Simulation summary

Within PET-OMat-S (machine-learned potential), fcc indium is found to have a volume of 27.5 Å³ per atom. In the lab, In (I4/mmm) shows a volume of 25.49 Å³/atom (diffraction).
AgCu5Sn2 (space group Pm) was studied in MACE-MPA-0 (machine-learned potential), where its volume equals 15.3 Å³ per atom.
Ga3InSb4 (space group No. 160) was studied in MACE-MPA-0 (machine-learned potential), where its volume equals 31.4 Å³ per atom.
PtS4Zr (space group No. 10) was studied in PET-OMAD-S+D3(BJ) (machine-learned potential), where its volume equals 18.4 Å³ per atom.
4H-zinc sulphide (+0.75% biaxial strain in the (0001) plane) was studied in Stillinger-Weber (force field), where its volume equals 19.9 Å³ per atom. Experimentally, unstrained ZnS (4-layer polytype, P63mc) has a volume of 19.81 Å³/atom (diffraction).
Ge4HfO16Si2Sn (space group No. 12) was studied in PET-OMAD-S+D3(BJ) (machine-learned potential), where its volume equals 9.6 Å³ per atom.
InAuPdSn (space group F-43m) was studied in DFT-LDA, where its volume equals 19.0 Å³ per atom.
Within SevenNet-0 (machine-learned potential), AlH2F (space group P4/mmm) is found to have a volume of 11.0 Å³ per atom.
Se8Sn3Ti (space group No. 166) was studied in SevenNet-0 (machine-learned potential), where its volume equals 26.9 Å³ per atom.
InPtSn (space group No. 216) (+1.2% uniaxial strain along [001]) was studied in PET-MAD-S 1.6 (machine-learned potential), where its volume equals 22.1 Å³ per atom.
SrRuO3 (space group I4/mcm) (+2.4% uniaxial strain along [110]) was studied in DFT-LDA, where its volume equals 11.7 Å³ per atom. Experiment gives unstrained SrRuO3 (Pnma) a volume of 12.08 Å³/atom (diffraction).
Pb2SSe (space group No. 99) was studied in vdW-DF, where its volume equals 30.9 Å³ per atom.
C6Mo5W (space group No. 38) was studied in MACE-MPA-0 (machine-learned potential), where its volume equals 10.3 Å³ per atom.
Within SevenNet-l3i5 (machine-learned potential), GeO8Si2Sn (space group No. 44) (-1.2% biaxial strain in the (100) plane) is found to have a volume of 9.4 Å³ per atom.
Co2PtSi6 (space group No. 71) was studied in DFT (PBE), where its volume equals 13.9 Å³ per atom.
Within PET-OMat-S (machine-learned potential), cubic barium zirconate (at 6 GPa) is found to have a volume of 14.6 Å³ per atom. In experiments on BaZrO3 (Pm-3m) at ambient pressure, the volume is 14.73 Å³/atom (diffraction).
fcc tin (+1.2% uniaxial strain along [111]) was studied in DFT (PBEsol) (remark: doubtful: the k-mesh, or the interpolation on it, may be too coarse), where its volume equals 26.5 Å³ per atom. In the lab, unstrained Sn (I41/amd) shows a volume of 27.06 Å³/atom (298 K, diffraction).
HfZr3 (space group No. 194) (+1.6% biaxial strain in the (0001) plane) was studied in DFT (PBEsol), where its volume equals 22.7 Å³ per atom.
Nb2Si4TiZr (space group No. 25) (at 10 GPa) was studied in PET-OMat-S (machine-learned potential) (remark: doubtful: this method may have relaxed the cell to another structure than the given one), where its volume equals 15.3 Å³ per atom.
Within DFT (PBEsol), NiAl5 (space group C2/m) (+4.5% biaxial strain in the (001) plane) is found to have a volume of 15.3 Å³ per atom.
D022 vanadium trialuminide (space group No. 139) was studied in DFT-LDA, where its volume equals 14.1 Å³ per atom.
Mn3Co2Ni7 (space group P2/m) (-0.8% biaxial strain in the (001) plane) was studied in MACE-MPA-0 (machine-learned potential), where its volume equals 11.3 Å³ per atom.
manganese disulfide (space group No. 227) (no spin) was studied in DFT (PBE), where its volume equals 16.1 Å³ per atom. As measured, MnS2 (Pa-3) has a volume of 18.76 Å³/atom (diffraction).
Hg3SSe2TeZn (space group No. 6) (+1% biaxial strain in the (001) plane) was studied in AM05, where its volume equals 28.7 Å³ per atom.